Calculated properties

Q: What does hybrid DFT (HSE06) give for Li2MnO2 in I-42d?
A: The volume is 10.8 Å3/atom.
As measured, Li2MnO2 (P-3m1) has a volume of 9.38 Å³/atom (diffraction).